DFT results

NbP (I41md) was studied in PBEsol, where its elastic stiffness c44 equals 96.99 GPa, its VRH Poisson's ratio equals 0.271, its longitudinal wave velocity of the polycrystalline aggregate equals 7.301 km s⁻¹, its polycrystalline shear wave velocity equals 4.093 km s⁻¹ and its θ_D^el equals 541.7 K. Experimentally, NbP (I41md) has a C44 of 109 GPa (tetragonal non-centrosymmetric, single crystal, 77 K, ultrasound pulse-echo). Within PET-OMat-S (machine-learned potential), AlB2-type TaB2 (in the unit cell of MoB2) is found to have an elastic stiffness c44 of 247.4 GPa, a VRH Poisson's ratio of 0.243, a longitudinal wave velocity of the polycrystalline aggregate of 6.639 km s⁻¹, a polycrystalline shear wave velocity of 3.866 km s⁻¹ and a θ_D^el of 618.6 K. Experimentally, unstrained TaB2 (P6/mmm) has a Debye temperature of 545 K. rhombohedral lithium indium tin oxide LiInSn2O6 (R3) was studied in SevenNet-0 (machine-learned potential), where its elastic stiffness c44 equals 43.40 GPa, its VRH Poisson's ratio equals 0.302, its longitudinal wave velocity of the polycrystalline aggregate equals 5.453 km s⁻¹, its polycrystalline shear wave velocity equals 2.902 km s⁻¹ and its θ_D^el equals 416.8 K. rhombohedral tin beryllium selenide SnBeSe2 (R-3m) was studied in PBE (remark: doubtful), where its elastic stiffness c44 equals 44.11 GPa, its VRH Poisson's ratio equals 0.295, its longitudinal wave velocity of the polycrystalline aggregate equals 4.504 km s⁻¹, its polycrystalline shear wave velocity equals 2.428 km s⁻¹ and its θ_D^el equals 291.0 K. Within PET-OMat-S (machine-learned potential), BaZrNi10 (P6/mmm) is found to have an elastic stiffness c44 of 61.15 GPa. Within SevenNet-0 (machine-learned potential), trigonal scandium yttrium nitride Sc2YN3 (P-3m1) is found to have an elastic stiffness c44 of 105.2 GPa. Within LDA+SOC, Al2AsBi (P3m1) (remark: doubtful) is found to have an elastic stiffness c44 of 20.18 GPa, a VRH Poisson's ratio of 0.296, a longitudinal wave velocity of the polycrystalline aggregate of 4.122 km s⁻¹, a polycrystalline shear wave velocity of 2.219 km s⁻¹ and a θ_D^el of 247.6 K. trigonal Cd3Hg3SSe5 (P3m1) was studied in PET-OMAD-S (machine-learned potential), where its elastic stiffness c44 equals 11.99 GPa, its VRH Poisson's ratio equals 0.378, its longitudinal wave velocity of the polycrystalline aggregate equals 3.216 km s⁻¹, its polycrystalline shear wave velocity equals 1.426 km s⁻¹ and its θ_D^el equals 158.0 K. rhombohedral ordered Na0.6K0.4F (R-3m) was studied in SevenNet-l3i5 (machine-learned potential), where its elastic stiffness c44 equals 24.54 GPa. Within PET-MAD-S 1.6 (machine-learned potential), tetragonal ordered In0.5Ga0.5Se (P4/mmm) is found to have an elastic stiffness c44 of 21.01 GPa. rhombohedral TiV2Si2C5 (R3m) was studied in MACE-MPA-0 (machine-learned potential), where its elastic stiffness c44 equals 72.73 GPa, its VRH Poisson's ratio equals 0.328, its longitudinal wave velocity of the polycrystalline aggregate equals 8.817 km s⁻¹, its polycrystalline shear wave velocity equals 4.458 km s⁻¹ and its θ_D^el equals 659.0 K. Within SevenNet-l3i5 (machine-learned potential), tetragonal BaLiTeF (P4/nmm) is found to have an elastic stiffness c44 of 19.16 GPa, a VRH Poisson's ratio of 0.280, a longitudinal wave velocity of the polycrystalline aggregate of 3.362 km s⁻¹, a polycrystalline shear wave velocity of 1.857 km s⁻¹ and a θ_D^el of 209.7 K. hexagonal Pb3Si3N8 (P-6) was studied in MACE-MPA-0 (machine-learned potential), where its elastic stiffness c44 equals 31.08 GPa, its VRH Poisson's ratio equals 0.277, its longitudinal wave velocity of the polycrystalline aggregate equals 4.058 km s⁻¹, its polycrystalline shear wave velocity equals 2.252 km s⁻¹ and its θ_D^el equals 306.7 K. Within SevenNet-l3i5 (machine-learned potential), tetragonal lithium lanthanum tantalum oxide LiLaTa2O6 (P4/mmm) is found to have an elastic stiffness c44 of 19.26 GPa. tetragonal Fe-Co-Pt compound FeCoPt2 (I-4m2) was studied in MACE-MPA-0 (machine-learned potential), where its elastic stiffness c44 equals 123.3 GPa, its VRH Poisson's ratio equals 0.326, its longitudinal wave velocity of the polycrystalline aggregate equals 4.710 km s⁻¹, its polycrystalline shear wave velocity equals 2.394 km s⁻¹ and its θ_D^el equals 332.8 K. Within PET-OMat-S (machine-learned potential), rhombohedral ordered Sc0.75Ga0.25N (R-3m) is found to have an elastic stiffness c44 of 80.56 GPa. Within PBE, fcc Ir (Fm-3m) is found to have an elastic stiffness c44 of 270.8 GPa. Experimentally, Ir (Fm-3m) has a C44 of 256 GPa (single crystal, 300 K). Within MACE-MPA-0 (machine-learned potential), BaSnO2Te (P4/mmm) is found to have an elastic stiffness c44 of 6.46 GPa, a VRH Poisson's ratio of 0.332, a longitudinal wave velocity of the polycrystalline aggregate of 3.946 km s⁻¹, a polycrystalline shear wave velocity of 1.979 km s⁻¹ and a θ_D^el of 230.0 K. Within PET-MAD-S 1.6 (machine-learned potential), rhombohedral Pb6C5Ge (R3) is found to have an elastic stiffness c44 of 32.56 GPa, a VRH Poisson's ratio of 0.257, a longitudinal wave velocity of the polycrystalline aggregate of 3.702 km s⁻¹, a polycrystalline shear wave velocity of 2.116 km s⁻¹ and a θ_D^el of 254.2 K. NdSH (P4/nmm) was studied in PBE, where its elastic stiffness c44 equals 49.45 GPa, its largest on-site spin moment equals 2.945 Bohr magnetons, its VRH Poisson's ratio equals 0.246, its longitudinal wave velocity of the polycrystalline aggregate equals 4.737 km s⁻¹, its polycrystalline shear wave velocity equals 2.750 km s⁻¹ and its θ_D^el equals 356.5 K. Within PET-OMat-S (machine-learned potential), trigonal tungsten niobium carbide WNbC (P3m1) is found to have an elastic stiffness c44 of 101.3 GPa, a VRH Poisson's ratio of 0.293, a longitudinal wave velocity of the polycrystalline aggregate of 5.884 km s⁻¹, a polycrystalline shear wave velocity of 3.185 km s⁻¹ and a θ_D^el of 445.1 K. Within SevenNet-l3i5 (machine-learned potential), rhombohedral InGaScAlSe6 (R3) is found to have an elastic stiffness c44 of 14.08 GPa, a VRH Poisson's ratio of 0.368, a longitudinal wave velocity of the polycrystalline aggregate of 4.039 km s⁻¹, a polycrystalline shear wave velocity of 1.845 km s⁻¹ and a θ_D^el of 215.6 K. Within optB88-vdW, CsCl-type LaAg (Pm-3m) is found to have an elastic stiffness c44 of 22.66 GPa, a VRH Poisson's ratio of 0.380, a longitudinal wave velocity of the polycrystalline aggregate of 3.152 km s⁻¹, a polycrystalline shear wave velocity of 1.386 km s⁻¹ and a θ_D^el of 152.9 K. In the lab, LaAg (Pm-3m) shows a C44 of 20.9 GPa (270 K, elastic constant measurement) and a Debye temperature of 125 K (cubic, calorimetric). Within MACE-MPA-0 (machine-learned potential), Ge2Si3C3Sn2 (R3m) is found to have an elastic stiffness c44 of 32.07 GPa. rhombohedral NbSiC2 (R3m) was studied in MACE-MPA-0 (machine-learned potential), where its elastic stiffness c44 equals 62.43 GPa, its VRH Poisson's ratio equals 0.312, its longitudinal wave velocity of the polycrystalline aggregate equals 7.242 km s⁻¹, its polycrystalline shear wave velocity equals 3.788 km s⁻¹ and its θ_D^el equals 540.1 K. Within LDA, rhombohedral BiSbSe2Te (R3m) is found to have an elastic stiffness c44 of 34.60 GPa. Within PET-OMat-S (machine-learned potential), rhombohedral chromium cadmium telluride CrCdTe2 (R3m) is found to have an elastic stiffness c44 of 7.42 GPa, a VRH Poisson's ratio of 0.399, a longitudinal wave velocity of the polycrystalline aggregate of 3.046 km s⁻¹, a polycrystalline shear wave velocity of 1.247 km s⁻¹ and a θ_D^el of 130.8 K. Within SevenNet-l3i5 (machine-learned potential), Ba2SrHf3O9 (P-3m1) is found to have an elastic stiffness c44 of 105.7 GPa, a VRH Poisson's ratio of 0.247, a longitudinal wave velocity of the polycrystalline aggregate of 6.058 km s⁻¹, a polycrystalline shear wave velocity of 3.509 km s⁻¹ and a θ_D^el of 474.1 K. Within MACE-MPA-0 (machine-learned potential), rhombohedral scandium gallium magnesium oxide ScGaMgO4 (R3m) is found to have an elastic stiffness c44 of 68.95 GPa, a VRH Poisson's ratio of 0.318, a longitudinal wave velocity of the polycrystalline aggregate of 7.570 km s⁻¹, a polycrystalline shear wave velocity of 3.911 km s⁻¹ and a θ_D^el of 575.8 K. hexagonal La-Pd-In compound LaPdIn (P-62m) was studied in MACE-MPA-0 (machine-learned potential), where its elastic stiffness c44 equals 38.20 GPa, its VRH Poisson's ratio equals 0.314, its longitudinal wave velocity of the polycrystalline aggregate equals 3.541 km s⁻¹, its polycrystalline shear wave velocity equals 1.844 km s⁻¹ and its θ_D^el equals 211.2 K. In experiments on it, the Debye temperature is 195 K (hexagonal ZrNiAl-type, ceramic, calorimetric, low-temperature specific heat). trigonal ordered Mg0.5Hg0.5O (P3m1) was studied in MACE-MPA-0 (machine-learned potential), where its elastic stiffness c44 equals 9.69 GPa, its VRH Poisson's ratio equals 0.392, its longitudinal wave velocity of the polycrystalline aggregate equals 3.943 km s⁻¹, its polycrystalline shear wave velocity equals 1.665 km s⁻¹ and its θ_D^el equals 227.0 K. cubic Cu (Fm-3m) was studied in r²SCAN+rVV10, where its elastic stiffness c44 equals 97.10 GPa, its VRH Poisson's ratio equals 0.342, its longitudinal wave velocity of the polycrystalline aggregate equals 5.199 km s⁻¹, its polycrystalline shear wave velocity equals 2.546 km s⁻¹ and its θ_D^el equals 379.6 K. In experiments on Cu (Fm-3m), the C44 is 75.7 GPa (single crystal, 298 K), the Poisson's ratio is 0.35 (fcc, 293 K), the longitudinal speed of sound is 4560 m/s, the transverse speed of sound is 2270 m/s (298 K, rolled) and the Debye temperature is 345 K (approximate).